DFT results

Within DFT (PBEsol), CaSrNCl (P$\bar{3}$m1) is found to have a static dielectric constant of 14.8.
LiAg2La3O6 (C2/m) was studied in r²SCAN+D4, where its static dielectric constant equals 12.3.
CaBr$_{3}$ (P$\bar{1}$) was studied in DFT (PBEsol), where its static dielectric constant equals 11.0.
Within r²SCAN+D3(BJ)-ATM, Ga$_{2}$InLuN$_{4}$ (I$\bar{4}$) is found to have a static dielectric constant of 10.9.
In the lab, unstrained SiO2 (amorphous, fused quartz) shows a static permittivity of 3.9 (at 1 MHz). Within r2SCAN meta-GGA, SiO$_{2}$ (silicon dioxide) (C222$_{1}$) (shear strain of +3.6% between the [100] and [010] directions) is found to have a static dielectric constant of 3.9.
Measurements on unstrained ZrO2 (phase not stated) find a static permittivity of 25. ZrO$_{2}$ (zirconium oxide) (Pbca) (keeping the SnO$_{2}$ lattice) was studied in DFT (PBEsol), where its static dielectric constant equals 20.8.
Zn$_{3}$Mg$_{2}$S$_{4}$Se (Imm2) was studied in r2SCAN meta-GGA, where its static dielectric constant equals 7.8.
Within PBEsol+D3(BJ)-ATM, Cs4TeSe (P4/mmm) is found to have a static dielectric constant of 6.2.
Within DFT (PBEsol), SnSrK$_{2}$S$_{4}$ (I$\bar{4}$2m) (under biaxial strain of -4.5% in the (001) plane) is found to have a static dielectric constant of 9.8.
Within DFT (PBEsol), BiLi$_{2}$NaBr$_{6}$ (R$\bar{3}$) (under biaxial strain of +2.25% in the (0001) plane) is found to have a static dielectric constant of 11.5.
Within r2SCAN meta-GGA, Sr$_{2}$GeO$_{4}$ (strontium orthogermanate) (Ama2) (under biaxial strain of -3% in the (010) plane) is found to have a static dielectric constant of 11.2.
Within DFT-LDA, TlLiNa$_{2}$I$_{4}$ (Cmmm) (under biaxial strain of +0.5% in the (010) plane) is found to have a static dielectric constant of 12.2.
Experiment gives unstrained LuTaO4 (M'-type fergusonite, P2/a, P2/c) a static permittivity of 16.2 (ceramic, 300 K, infrared reflectivity fit). M'-LuTaO4 (P2/c) (-1.2% biaxial strain in the (100) plane) was studied in r2SCAN meta-GGA, where its static dielectric constant equals 17.0.
beta-silyl rubidium was studied in DFT (PBEsol), where its static dielectric constant equals 7.0.
Experimentally, SrSiO3 (C2/c) at ambient pressure has a static permittivity of 7 (approximate value). Within r²SCAN+D4, SrSiO3 (Pm-3m) (at 15 GPa) is found to have a static dielectric constant of 14.4.
BeZn3S4 (P-43m) was studied in PBEsol+D3(BJ), where its static dielectric constant equals 8.4.